First-principles data

At the GW (G0W0@r2SCAN) level, TlGaF6 [R-3] (on the lattice of InGaF6) shows a theoretical min. direct gap of 6.201 eV.
At the r2SCAN meta-GGA level, Cs$_{2}$HfClBr$_{5}$ [I4mm] shows a theoretical min. direct gap of 3.686 eV.
At the HSE06 hybrid DFT level, Cu4Zn2SnGeSe8 [C2] (at 1 GPa) shows a theoretical min. direct gap of 1.054 eV.
At the GW (G0W0@r2SCAN) level, K$_{2}$TeBrCl$_{5}$ [I4mm] (+2.4% uniaxial strain along [100]) shows a theoretical min. direct gap of 4.311 eV.
According to GW (G0W0@HSE06), β-InSe [P6$_{3}$/mmc] (+2% uniaxial strain along [0001], other dimensions held) has a theoretical min. direct gap of 1.690 eV. In the lab, InSe (P63/mmc) shows a band gap of 1.34 eV (as the energy of the lowest free exciton, at 17 K, by optical absorption, on a single crystal).
According to B3LYP, YbOCl [R$\bar{3}$m] (-2% uniaxial strain along [11-20]) (remark: 4f levels left out) has a theoretical min. direct gap of 6.965 eV.
According to r2SCAN0, Sr6CSeCl6 [P4/mmm] (on the lattice of Sr6CTeCl6) has a theoretical min. direct gap of 0.963 eV.
At the HISS level, CF$_{4}$ [C2/c] (at 4 GPa) shows a theoretical min. direct gap of 14.27 eV.
At the HSE06+D3(BJ) level, F [I4/m] shows a theoretical min. direct gap of 6.263 eV.
At the HSE06 hybrid DFT level, LiYTi$_{2}$O$_{6}$ [R3] (-0.5% uniaxial strain along [11-20]) shows a theoretical min. direct gap of 4.878 eV, a total energy per atom referenced to zero strain of 0.181 meV per atom and an axial stress under uniaxial loading (tensile positive) of -1.023 GPa.
At the PBEsol+D3 level, C22H4F8O2 [P-1] (at 2 GPa) shows a theoretical min. direct gap of 1.836 eV.
At the sX-LDA level, K$_{5}$PtCuO$_{2}$ [P4/mmm] (on the lattice of K5PtAuO2) shows a theoretical min. direct gap of 0.886 eV.
At the GW (G0W0@r2SCAN) level, AsS [P$\bar{3}$m1] (remark: doubtful) shows a theoretical min. direct gap of 0.420 eV.
According to GW (G0W0@r2SCAN), C$_{7}$Cl$_{5}$N [Pc] has a theoretical min. direct gap of 5.453 eV.
At the HSE06 hybrid DFT level, Pb$_{5}$HgO$_{6}$ [C2/m] shows a theoretical min. direct gap of 1.516 eV.
According to vdW-DF2, C$_{16}$H$_{11}$BrO [P2$_{1}$/c] has a theoretical min. direct gap of 2.014 eV.